Calculated properties

Q: What does DFT (PBEsol) give for Al3P2As (space group P-3m1)?
A: The B0 is 101 GPa.

Q: What does GFN1-xTB (tight binding) give for Ga3P2As (space group Imm2, #44) (fixed In3P2As cell)?
A: The B0 is 28 GPa.

Q: What does PBE+D3 give for LiSbSe2 (space group R-3m, #166)?
A: The B0 is 43 GPa.

Q: What does MACE-MPA-0 (machine-learned potential) give for Sr3NbTi2O9 (space group P4/mmm)?
A: The B0 is 172 GPa.

Q: What does SevenNet-0 (machine-learned potential) give for ordered CoGe0.625Si0.375 (space group R3, #146)?
A: The B0 is 166 GPa.

Task: estimate the PET-OMat-S (machine-learned potential) result for Fe3MnB2 (space group Fmm2, #42).
Answer: B0 155 GPa

Task: estimate the DFT-LDA result for TaN (space group P-6m2, #187).
Answer: B0 382 GPa
When it is measured, the bulk modulus is 369 GPa (powder, synchrotron XRD in a diamond anvil cell to 41 GPa).

Q: What does PET-OMat-S (machine-learned potential) give for NiSnNb2O8 (space group C2/m, #12)?
A: The B0 is 72 GPa.

Q: What does Stillinger-Weber (force field) give for Cd2Hg5Se7 (space group R3m)?
A: The B0 is 52 GPa.

Task: estimate the PET-OMAD-S (machine-learned potential) result for Sc2AlN3 (space group C2/m, #12).
Answer: B0 211 GPa

Task: estimate the DFT-LDA result for rock-salt TiN (space group Fm-3m, #225).
Answer: B0 326 GPa
In experiments on it, the bulk modulus is 292 GPa.

Task: estimate the LAK result for HfPtSi (space group F-43m, #216).
Answer: B0 168 GPa